Simulation summary

When K2ClBr [R-3m] is calculated with MACE-MPA-0+D3(BJ) (machine-learned potential), the mean atomic volume is 33.1 A^3/atom.

We ran DFT-r2SCAN on Na2V2O3S3 [R3m] and found that its mean atomic volume is 14.6 A^3/atom.

We ran MACE-MPA-0 (machine-learned potential) on MnO2 [P42nm] (at 4 GPa) and found that its mean atomic volume is 9.5 A^3/atom. In experiments on MnO2 (P42/mnm) at ambient pressure, the volume is 9.25 Å³/atom (diffraction).

We ran PBE+D3(BJ) on ordered Sn0.5Si0.5O2 [P63] and found that its mean atomic volume is 19.1 A^3/atom.

When AuAgHg6 [R-3m] is calculated with PET-OMat-S (machine-learned potential) (remark: doubtful: it relaxed to a cell whose proportions differ from the given one's by over 8%), the mean atomic volume is 25.4 A^3/atom.

When Ba2ZrTiO6 [P4/mmm] (-1% uniaxial strain along [001]) is calculated with DFT-PBEsol, the mean atomic volume is 13.5 A^3/atom.

We ran r2SCAN+D3(BJ)-ATM on Ti3IrSi4 [Pm] (-2.25% uniaxial strain along [100]) and found that its mean atomic volume is 14.1 A^3/atom.

When ordered GaSe0.75S0.25 [P3m1] (-2.4% biaxial strain in the (0001) plane) is calculated with SevenNet-l3i5+D3(BJ) (machine-learned potential), the mean atomic volume is 23.0 A^3/atom.

When KCu4O3 [P4/mmm] is calculated with SCAN, the mean atomic volume is 13.3 A^3/atom.

We ran DFT-PBEsol on Ba2PbSnO6 [P4/mmm] (-0.75% uniaxial strain along [100]) and found that its mean atomic volume is 14.9 A^3/atom.

We ran DFT-PBE on Au4InSb [F-43m] (at 8 GPa) and found that its mean atomic volume is 19.7 A^3/atom.

We ran DFT-PBE on lanthanum arsenide (LaAs) [P63/mmc] (started as NiAs type) and found that its mean atomic volume is 30.7 A^3/atom. Measurements on LaAs (Fm-3m) find a volume of 28.72 Å³/atom (diffraction).

We ran DFT-PBEsol on C15 ZrV2 and found that its mean atomic volume is 15.9 A^3/atom. In the lab, it shows a volume of 17.15 Å³/atom (diffraction).

We ran GFN1-xTB (tight binding) on AlB5P6 [P-62m] (at 2 GPa) and found that its mean atomic volume is 16.1 A^3/atom.

When HfZr2TiO8 [Amm2] (at 16 GPa) is calculated with MACE-MPA-0 (machine-learned potential), the mean atomic volume is 10.4 A^3/atom.

When příbramite (copper antimony diselenide) (-1.5% biaxial strain in the (001) plane) is calculated with MACE-MPA-0 (machine-learned potential), the mean atomic volume is 24.2 A^3/atom.

We ran DFT (LDA) on AgInSn2 [P-6m2] (-2% uniaxial strain along [11-20]) and found that its mean atomic volume is 24.6 A^3/atom.

We ran DFT-r2SCAN on TiCu [Amm2] (-2% uniaxial strain along [100]) and found that its mean atomic volume is 14.2 A^3/atom. In experiments on unstrained TiCu (P4/mmm), the volume is 14.08 Å³/atom (diffraction).

When KGdSeTe [R3m] (+1.5% biaxial strain in the (0001) plane) is calculated with MACE-MPA-0+D3(BJ) (machine-learned potential), the mean atomic volume is 32.4 A^3/atom.

We ran SCAN on Cd4SSe2Te [Pm] and found that its mean atomic volume is 29.2 A^3/atom.

We ran PBE+D3(BJ) on ordered Cd0.5Hg0.5S [R3m] and found that its mean atomic volume is 25.7 A^3/atom.

We ran PET-OMAD-S+D3(BJ) (machine-learned potential) on NaLiNb2O6 [R3] and found that its mean atomic volume is 11.5 A^3/atom.

When zinc blende gallium bismuthide is calculated with DFT-r2SCAN, the mean atomic volume is 32.1 A^3/atom.

We ran PET-OMat-S (machine-learned potential) on CsRbGe2Cl6 [P4/mmm] and found that its mean atomic volume is 30.2 A^3/atom.

We ran SevenNet-0 (machine-learned potential) on thortveitite-type magnesium pyroarsenate [C2/m] (+1% biaxial strain in the (001) plane) and found that its mean atomic volume is 12.4 A^3/atom. As measured, unstrained Mg2As2O7 (C2/m) has a volume of 11.77 Å³/atom (diffraction).

We ran DFT-r2SCAN on Pb3Cd2Se5 [C2/m] (-1% biaxial strain in the (001) plane) and found that its mean atomic volume is 26.6 A^3/atom.

We ran DFT (LDA) on In4Al2N4AsP [Cm] (+2% uniaxial strain along [010]) and found that its mean atomic volume is 16.9 A^3/atom.

We ran MACE-MPA-0 (machine-learned potential) on Re2MoO9 [P4/mmm] and found that its mean atomic volume is 13.8 A^3/atom.

We ran DFT-PBEsol on YSc5N6 [Pmmm] (-1% biaxial strain in the (001) plane) and found that its mean atomic volume is 11.5 A^3/atom.

We ran DFT-r2SCAN on ordered Hf0.6Zr0.4C [C2/m] (+1.6% uniaxial strain along [001]) and found that its mean atomic volume is 12.8 A^3/atom.

We ran MACE-MPA-0 (machine-learned potential) on Ni6TlAlN2 [P4/mmm] (+1.5% biaxial strain in the (001) plane) and found that its mean atomic volume is 11.6 A^3/atom.

We ran DFT-PBE on ordered MgSe0.4Te0.6 [R3m] and found that its mean atomic volume is 31.3 A^3/atom.